When NiRuSi$_{2}$ in P2$_{1}$ (-3% uniaxial deformation along [001]) is calculated with vdW-DF-cx, the volume per atom is 12.1 Å³ per atom.
We ran PBE on Ti2V3MoN6 in P3m1 (at 5 GPa) and found that its volumetric change is -1.571 %.
We ran PBE on O$_{8}$SiSnZr$_{2}$ in P-42m (P = 7.5 GPa) and found that its volume per atom is 10.6 Å³ per atom.
We ran PBEsol on BiLi$_{2}$NbO$_{6}$ in R-3 (+1.5% uniaxial deformation along [0001]) and found that its hole effective mass m$_{h}$* harmonically averaged over directions is 1.982 mₑ, its E$_{strained}$ − E$_{unstrained}$ is 1.077 meV per atom and its uniaxial tensile stress (negative in compression) is 2.264 GPa.
We ran r2SCAN on SrAl2ZrO6 in R32 and found that its ΔE$_{f}$ is -3.34 eV per atom.
When Cd$_{2}$Mg$_{2}$S$_{3}$Se in Cmmm (ε$_{biax}$ = -2% in the (010) plane) is calculated with PBEsol+D3(BJ), the lowest ω$_{opt}$(Γ) (< 0 if imaginary) is 46.69 cm^-1.
When LiNaO$_{6}$Ta$_{2}$ in R32 is calculated with PBEsol, the hole effective mass m$_{h}$* harmonically averaged over directions is 2.329 mₑ.
We ran r2SCAN+D3(BJ) on GaInSeTe in P-6m2 and found that its hole effective mass m$_{h}$* harmonically averaged over directions is 0.211 mₑ.
We ran MS2 on CoPt in P4/mmm (using the PdPt cell parameters) and found that its net spin moment is 1.17 μ_B/atom. Measurements on unstrained CoPt (P4/mmm) find a net moment of 1.2 μB/atom.
When ordered Sn$_{0.25}$Ge$_{0.75}$Se in Cm is calculated with PET-OMAD-S (machine-learned potential), the bulk modulus is 46 GPa.
We ran PBE on C$_{2}$PdRb$_{2}$ in P-3m1 (remark: without LO-TO splitting) and found that its highest-frequency Γ mode without LO–TO splitting is 1827 cm^-1. When it is measured, the highest zone-centre phonon is 1842 cm⁻¹ (powder, Raman).
When C$_{2}$HgTi$_{2}$ in P4mm (+0.75% uniaxial deformation along [110]) is calculated with PBEsol, the calculated energy gap is 0.00 eV.
We ran PBEsol on AlGa$_{2}$InS$_{6}$ in Cm (-0.75% uniaxial deformation along [010]) and found that its effective mass of electrons is 0.18 mₑ.
We ran PBE0 on O$_{6}$Pb$_{2}$SnTi in P4/mmm (using the Ba$_{2}$TiSnO$_{6}$ cell parameters) and found that its calculated minimum direct band gap is 3.778 eV.
We ran PBEsol on ZrSi3C4 in P3m1 and found that its volume per atom is 11.7 Å³ per atom.
We ran r2SCAN+SOC on IrO$_{8}$Ru$_{2}$V in Imm2 (P = 10 GPa) and found that its calculated energy gap is 0.00 eV.
When ordered GaSe$_{0.25}$S$_{0.75}$ in P-6m2 is calculated with PBE+D3(BJ), the effective mass of electrons is 0.18 mₑ.
When Ta4CoAl7 in Imm2 is calculated with PBE, the near-Fermi-level density of states (DOS, window half-width ≈ 0.4 eV) is 0.531 states/eV per atom, the spin polarisation of the electronic states near the Fermi level is -0.30 % and the largest on-site spin moment is 0.540 μ_B.
We ran PBEsol on 6H-SZn (initial space group P63mc, form 2) and found that its volume per atom is 19.2 Å³ per atom. Experiment gives SZn (10-layer polytype, P63mc) a volume of 19.76 Å³/atom (diffraction).
We ran MACE-MPA-0 (machine-learned potential) on As$_{2}$Ta in I4/mmm and found that its bulk modulus is 155 GPa.
We ran PW91 on MgY2Se4 in Fd-3m and found that its calculated energy gap is 1.32 eV.
We ran LDA on GeSi3C3Sn in Pm (-0.75% uniaxial strain along [001]) and found that its near-Fermi-level density of states (DOS, window half-width ≈ 0.4 eV) is 0.085 states/eV per atom, its E$_{strained}$ − E$_{unstrained}$ is 0.669 meV per atom and its uniaxial tensile stress (negative in compression) is -2.228 GPa.
We ran PBE on GeNiZr in Pnma and found that its largest on-site spin moment is 0.000 μ_B.
When In$_{4}$O$_{8}$Si in C2/m (P = 3 GPa) is calculated with r2SCAN, the calculated minimum direct band gap is 2.103 eV.